Calculated properties

At the PET-OMat-S (machine-learned potential) level, tetragonal Y4ZnAl in P4/mmm shows a C44 of 40.18 GPa, a Poisson's ratio ν_H in the Hill approximation of 0.273, a polycrystalline longitudinal sound velocity of 4.236 km/s, a shear sound speed (polycrystalline) of 2.367 km/s and a θ_D from elastic constants of 262.6 K. At the r2SCAN level, the (010) surface plane of monoclinic FePt3Ga in C2/c (21.7 Å film) shows a density of electronic states g(E) within roughly 0.2 eV on either side of the Fermi level of 0.528 states/eV per atom, a spin polarization ratio near the Fermi energy of -37.30 % and a maximum site-projected spin moment of 3.454 μ_B. At the HSE06 level, the (10-10) surface plane of hexagonal NbCo in P6_3/mmc (4.3 Å film) (remark: doubtful) shows a WF of 4.0 eV. According to HSE06, Ta5Nb3N6 in C2/m has an E_form of -1.1 eV atom⁻¹. At the DSH level, a neutral P-on-As antisite defect in tetragonal ordered In0.5Ga0.5P0.5As0.5 in P-4m2 (32-atom cell) shows a theoretical maximum gap around the Fermi energy of 1.347 eV and a theoretical HOMO-LUMO gap of 1.347 eV. At the HSE06 level, a Bi dopant on a Se site in rhombohedral CuGePSe in R3m (1 in 13) (remark: doubtful: it includes the strain energy of another functional's geometry) shows a substitution energy of 2.6 eV. According to SevenNet-l3i5 (machine-learned potential), a neutral F-site vacancy (site 3 of 3) in a sheet of Sn2HfF8 (33-atom cell, from the pure elements) has an E_f of 4.0 eV. According to HSE06, a neutral Al-on-Ga antisite (site 2 of 2) in Ga6AlSb7 in R3 (28-atom cell) has a theoretical maximum gap around the Fermi energy of 1.028 eV and a theoretical HOMO-LUMO gap of 1.028 eV. At the PBEsol level, a neutral Pt-site vacancy (site 2 of 4) in tetragonal Ca2Pt7CuP3 in I-4m2 (26-atom cell) shows a density of electronic states g(E) within roughly 0.4 eV on either side of the Fermi level of 0.458 states/eV per atom. At the r2SCAN level, the (010) surface plane of orthorhombic Ti5WGe2Si2 in Cmmm (4.4 Å film) shows a mean distance to the closest neighbouring atom of 2.580 Å, a z_max − z_min of the slab's atomic positions of 2.211 Å and a shortest nearest-neighbor distance of 2.435 Å. According to PBEsol, orthorhombic CsBeF3 in P2_12_12_1 has a bulk modulus B of 16 GPa. At the r2SCAN level, hexagonal Ba3Mg3CuAu2 in P-62m shows a crystallographic density D_x of 5.933 g cm⁻³, a mean distance to the closest neighbouring atom of 3.111 Å, a lattice parameter a of 8.331 Å, a c of 4.388 Å, an average bond length from Au to its 6 closest atoms of 3.325 Å and an average bond length from Cu to its 6 closest atoms of 2.843 Å. At the HSE06 level, a neutral Li-on-Ta antisite in LiBa4Ta3O12 in Im-3m (40-atom cell) (remark: doubtful) shows a theoretical maximum gap around the Fermi energy of 1.696 eV. According to r2SCAN+rVV10, Ta substituting for Pb (site 1 of 2) in Pb3O4 in Pbam (1 in 12) has a substitution energy of -6.7 eV. At the r2SCAN level, the (11-20) surface plane of rhombohedral RhAl3S6 in R-3 (9.0 Å film) shows an IP of 6.6 eV. At the HSE06 level, monoclinic La4N2O3 in C2/m shows an E_form of -2.5 eV atom⁻¹. At the HSE06 level, a Ru dopant on a Mg site (site 1 of 2) in trigonal Mg2SiO4 in P-3m1 (1 in 8) shows a substitution energy of 5.4 eV. At the vdW-DF3-opt1 level, the (001) surface plane of monoclinic BaSiSe3 in C2/m (21.3 Å film) shows an electron affinity (EA) of 2.9 eV. According to PBEsol, hexagonal Ta4SnC2P in P-6m2 has an E_form of -0.7 eV atom⁻¹. According to r2SCAN, a neutral W-on-Ta antisite in TaW2Mo4 in I4mm (35-atom cell) has a density of electronic states g(E) within roughly 0.4 eV on either side of the Fermi level of 0.452 states/eV per atom. At the r2SCAN level, hexagonal Mg3Y3PtSi2 in P-62m shows a lattice parameter a of 7.232 Å, a c of 4.245 Å, a crystallographic density D_x of 5.103 g cm⁻³, a mean distance to the closest neighbouring atom of 2.844 Å and a shortest nearest-neighbor distance of 2.744 Å. According to PBEsol, a neutral Mg interstitial in MgV2O6 in C2/m (27-atom cell) has a theoretical maximum gap around the Fermi energy of 2.509 eV and a theoretical HOMO-LUMO gap of 0.000 eV. According to GAM, an Al dopant on a Ge site (site 1 of 3) in orthorhombic La2Ni3RhGe4 in C222 (1 in 12) has a density of electronic states g(E) within roughly 0.4 eV on either side of the Fermi level of 0.678 states/eV per atom. At the r2SCAN level, the (101) surface plane of tetragonal BaAlSiF in P4/nmm (11.5 Å film) shows an electron affinity (EA) of 3.8 eV. According to optB88-vdW, a Zn dopant on an Al site (site 1 of 3) in orthorhombic PtCuAl6 in Pmmm (1 in 24) has a density of electronic states g(E) within roughly 0.4 eV on either side of the Fermi level of 0.371 states/eV per atom. At the PET-OMat-S (machine-learned potential) level, NaInSe2 in R-3m shows a V/N of 25 Å3/atom. Measurements on it find a volume of 23.79 Å³/atom (diffraction). According to PBEsol, the (110) surface plane of tetragonal ordered Hg0.5Zn0.5O in I-42d (3.5 Å film) has an electron affinity (EA) of 4.5 eV. According to HSEsol+SOC, tetragonal BaAl2S4 in I422 has a theoretical direct gap E_g,dir of 4.798 eV. As measured, BaAl2S4 (cubic, Pa-3) has a band gap of 4.1 eV. According to r2SCAN, the (100) surface plane of monoclinic Zr4Zn2S in C2/m (13.3 Å film) has a WF of 3.7 eV. According to PBEsol, the (100) surface of EuAu2Ge2 in I4/mmm (6.6 Å film) has a WF of 4.2 eV. At the rev-vdW-DF2 level, a freestanding sheet of rhombohedral BSe in R-3m (2 layers) shows a theoretical band gap of 2.3 eV. At the HISS level, the (100) surface plane of orthorhombic ordered GaAs0.5Sb0.5 in Pmn2_1 (10.4 Å film) shows an IP of 5.3 eV.